First-principles data

With mBJ, we obtain for GaAl2N3 in P-3m1 (+2.4% biaxial strain in the (0001) plane, other dimensions held) a calculated E$_{gap}$ of 3.08 eV. Experiment gives GaAl2N3 (alloy, P63mc) a band gap of 4.87 eV (film, optical transmittance and reflectance).